{"compound": "HfSiO4", "space_group": "No. 187", "system": "-3% biaxial strain in the (0001) plane", "method": "PET-OMAD-S (machine-learned potential)", "mean atomic volume [Å³ per atom]": 22.3, "lab value": "unstrained HfSiO4 (I41/amd): volume = 10.73 Å³/atom (diffraction)"}
{"compound": "Ti2TaVS8", "space_group": "Cmm2", "system": "+1.5% biaxial strain in the (100) plane", "method": "MACE-MPA-0 (machine-learned potential)", "mean atomic volume [Å³ per atom]": 19.8}